Computed values

Q: What does AM05 give for orthorhombic V3C [Pnma, orthorhombic]?
A: The electronic density of states near the Fermi level (within about 0.4 eV) is 0.813 states/eV per atom.

Q: What does PBEsol+DMFT give for monoclinic Cr2TiNbN4 [Cm, monoclinic]?
A: The maximum long-time d-shell magnetic moment in the paramagnetic phase is 2.614 Bohr magnetons and the largest instantaneous d-shell magnetic moment is 2.893 Bohr magnetons.

Q: What does r2SCAN give for hexagonal Ca3Au2AgAl3 [P-62m, hexagonal] (using the Ca3Au2AgIn3 cell parameters)?
A: The average distance from each atom to its closest neighbor is 2.947 angstrom and the mean distance d_avg of the 4 nearest atoms from the Al site is 2.915 angstrom.

Q: What does PBEsol give for tetragonal Cr2Pt3 [I4/mmm, tetragonal]?
A: The calculated bandgap is 0.00 eV.

Q: What does PET-OMat-S (machine-learned potential) give for perovskite iron(II) titanate [Pnma, orthorhombic] (remark: not the ground state)?
A: The volume is 10.4 Å3/atom.
In experiments on FeTiO3 (R-3), the volume is 10.53 Å³/atom (diffraction).

Q: What does PBEsol give for monoclinic NaSeO2F [P2_1/m, monoclinic] (remark: doubtful)?
A: The directional harmonic mean hole mass ⟨1/mh*⟩⁻¹ is 4.748 m0.

Task: estimate the PBEsol result for tetragonal Mo4Nb [I4/m, tetragonal].
Answer: electronic density of states near the Fermi level (within about 0.2 eV) 0.517 states/eV per atom

Task: estimate the LDA result for CuN2 [R-3m] (on the lattice of CuO2).
Answer: electronic density of states near the Fermi level (within about 0.2 eV) 0.463 states/eV per atom and mean Fermi velocity ⟨vF⟩ 3.846 10⁵ m/s

Task: estimate the HSE06 result for 1T-palladium diselenide [P-3m1, trigonal] (-1.2% strain applied along the [0001] axis).
Answer: electronic density of states near the Fermi level (within about 0.2 eV) 0.294 states/eV per atom and mean Fermi velocity ⟨vF⟩ 5.119 10⁵ m/s

Task: estimate the B3PW91 result for tetragonal carbon ditelluride [P4_2/mnm, tetragonal] (at 2 gigapascals).
Answer: calculated bandgap 1.09 eV

Task: estimate the PET-OMat-S (machine-learned potential) result for Sc5Ni [C2/m] (remark: without LO-TO splitting).
Answer: highest Γ-point phonon frequency 225 cm^-1

Task: estimate the MACE-MPA-0 (machine-learned potential) result for Pt6Mn5Cu [C2/m] (remark: not the ground state).
Answer: frequency of the lowest Γ-point optical mode (negative values denote imaginary frequencies) 55.49 cm^-1